Computed values

## RbUO3Cl in P21/m, +3% uniaxial strain along [100], other dimensions held
DFT-PBEsol results
frequency of the lowest Γ-point optical mode (negative values denote imaginary frequencies): 34.93 cm-1
mean clamped-ion dielectric constant: 3.553
mean long-wavelength refractive index: 1.885

## C4H12F4O2Se2Sn2 in P-1, at a pressure of 8 GPa
rVV10 results
remark: without LO-TO splitting
highest-frequency Γ mode without LO–TO splitting: 3169 cm-1

## Pb2CaSrSe4 in Imma
MACE-MPA-0 (machine-learned potential) results
ΔHf: -1.29 eV/atom

## MnPt9Au2 in P4/mmm, -1.5% biaxial strain in the (100) plane
r²SCAN+SOC results
average DOS within approximately ±0.4 eV of the Fermi level: 0.820 states/eV per atom
maximum atom-resolved spin moment: 3.972 μ_B
largest absolute orbital contribution to an atom's magnetic moment: 0.020 μ_B

## Ta2Zr4SiC4 in C2/m, at a pressure of 8 GPa
DFT (r2SCAN) results
average DOS within approximately ±0.4 eV of the Fermi level: 0.312 states/eV per atom

## Re2Ba6N6O in R-3, (0001)-plane biaxial strain: -1.6%
DFT-PBEsol results
spin polarisation near the Fermi level: 1.24 %
maximum atom-resolved spin moment: 0.030 μ_B
strain energy: 5.374 meV per atom
average in-plane stress (σxx + σyy)/2 (tensile > 0): -2.646 GPa

## coesite (SiO2), -0.8% [001] uniaxial strain
hybrid DFT (HSE06) results
remark: doubtful: a label or description may not fit the structure that was computed
calculated minimum direct energy gap: 7.868 eV
experiment: unstrained SiO2 (P42/mnm): optical gap = 8.75 eV (single crystal, 290 K, optical absorption threshold)

## Fe3Mo in Pm-3m
MS-B86bl results
ΔHf: 0.14 eV/atom

## HgCN2 in R-3m
GLLB-SC results
me*: 0.53 mₑ

## VSe2 in P-3m1, spins ferromagnetic
MS-PBEl results
average DOS within approximately ±0.4 eV of the Fermi level: 0.543 states/eV per atom
spin polarisation near the Fermi level: 52.17 %
maximum atom-resolved spin moment: 1.214 μ_B

## Bi2MnSr in I-4m2, at a pressure of 6 GPa
r²SCANh results
total magnetic moment per atom: 0.00 μB/atom

## Al4NAs3 in Amm2
DFT (r2SCAN) results
ΔHf: -0.59 eV/atom

## C5H9Br4Hg2NO2 in P1, on the lattice of C5H9Cl4Hg2NO2
HSE06+D3 results
average nearest-neighbour interatomic distance: 1.455 angstrom
avg. 1NN shell distance (Br site): 2.574 angstrom

## Cu5Co3 in Pmm2
DFT (r2SCAN) results
average DOS within approximately ±0.2 eV of the Fermi level: 0.559 states/eV per atom
spin polarisation near the Fermi level: -46.50 %
maximum atom-resolved spin moment: 1.923 μ_B

## SnMoSe4 in Cm, at 8 GPa
rev-vdW-DF2 results
mean atomic volume: 20.5 A^3/atom

## Co5Ir2Pt3 in P3m1, (0001)-plane biaxial strain: +0.75%
DFT (r2SCAN) results
total magnetic moment per atom: 1.15 μB/atom

## Zr2IrRh3 in R-3m
DFT-PBEsol results
average DOS within approximately ±0.2 eV of the Fermi level: 1.029 states/eV per atom

## Ta2P3 in C2/m
hybrid DFT (HSE06) results
mean atomic volume: 17.3 A^3/atom

## Al4SnNi7 in P-3m1
DFT-PBEsol results
density: 7.255 g/cm³
average nearest-neighbour interatomic distance: 2.444 angstrom
unit-cell parameter a: 3.992 angstrom
unit-cell edge length c: 10.57 angstrom
avg. 1NN shell distance (Ni site): 2.667 angstrom

## delafossite CuLaO2
DFT-PBEsol results
mean atomic volume: 17.7 A^3/atom
experiment: volume = 18.10 Å³/atom (diffraction)

## GaIn7Se5S3 in P3m1, at a pressure of 3 GPa
HSE06+D3 results
unit-cell parameter a: 3.853 angstrom
unit-cell edge length c: 32.01 angstrom
density: 5.506 g/cm³
average nearest-neighbour interatomic distance: 2.544 angstrom
shortest center-to-vertex distance in the Se coordination polyhedron: 2.588 angstrom
maximum distance from Se to its first-shell neighbors: 2.590 angstrom

## Ba3As2N in P-62m
rMS-RPBEl results
remark: doubtful
mh* (harmonic average over directions): 2.662 mₑ

## HfRhPtZn in I-4m2
PBEsol+DMFT results
maximum PM-phase persistent d-shell moment: 0.043 μ_B
largest instantaneous d-shell magnetic moment: 1.158 μ_B
quasiparticle mass enhancement 1/Z: 1.024

## α-N in Pa-3
HSE06+D3(BJ) results
calculated energy band gap: 9.44 eV
experiment: N2 (Pa-3): optical gap = 8.5 eV (film, 6 K, VUV absorption)